First-principles data

Formula  Space group  System  Theory  Remark  Net moment [μB/atom]  experiment
HfNbV₂O₈ (hafnium niobium vanadium oxide)  P2/m  -  SCAN  -  0.25  -
lacunar spinel Mo₄AlS₈  F4̄3m  at 4.5 GPa  WC  doubtful: the smearing may have much effect on the result  0.05  -
intermetallic WNi₂Al  Fm3̄m  keeping the WRu₂Al lattice  PBE  -  0.00  -
gamma′-AlNi₃  -  -  PBEsol  -  0.17  saturation moment per atom = 0.0563 μB (magnetization measurement)
Fe6Co6PtNi  P4mm  +3% uniaxial strain along [100]  PBE  -  2.01  -
β-chromic phosphate  -  +3% (001) biaxial strain  rSCAN  not the ground state  0.50  -
La₂TiNiO₆ (lanthanum titanium nickel oxide)  Fm3̄m  -  r²SCAN+rVV10  -  0.20  -
Ta3Co5Si2  P4/mbm  -  PBE  -  0.07  -
HgMnSi (mercury manganese silicide)  F4̄3m  keeping the AuMnSi lattice  PBE  -  1.42  -
Ti₃Mn₃InSb (titanium manganese indium antimonide)  Amm2  -  PBEsol  doubtful  0.56  -
CaCu5-type YCo₅  -  -1.5% (0001) biaxial strain  PBEsol  -  1.12  YCo5 (P6/mmm): net moment = 1.4 μB/atom (at 4 K, by SQUID magnetometry, on a single crystal)
intermetallic FeNi₂  Fmmm  -  LDA  -  1.31  FeNi2 (alloy, Fm-3m): saturation moment per atom = 1.444 μB (2 K, SQUID)
Co2NiIn  I4/mmm  +1.2% biaxial strain in the (001) plane  PBE  -  0.80  -
Li₂V₃O₄F₄  Pm  -  r2SCAN  -  0.39  -
CrRbO2  R-3m  at 10 GPa  LDA  -  0.72  -
Mg₃CoSi₂O₈  Imma  -  PBE+U  -  0.21  -
EuRh₄B₄ (europium rhodium boride)  P4₂/nmc  -  PBE+U  -  0.78  -
MgMn₂Se₃ (magnesium manganese selenide)  Cmcm  +3% (001) biaxial strain, out-of-plane dimension fixed  PBE  -  0.00  -
intermetallic CoFe  Pmm2  -  PBEsol  -  2.17  CoFe (Pm-3m): saturation moment per atom = 2.42 μB (ordered alloy)
ReTiS₂Se₂  P3m1  -  PW91  -  0.14  -
MnLa₂Se₂Te₂  -  free-standing 2D crystal  HSE06  -  0.71  -
VMoSe4  -  sheet  PBEsol  -  0.01  -
intermetallic Fe₅Ni  P6̄m2  -  PBE  not the ground state; doubtful  0.39  -
ReNi₂Si (rhenium nickel silicide)  Fm3̄m  -  rSCAN  doubtful  0.32  -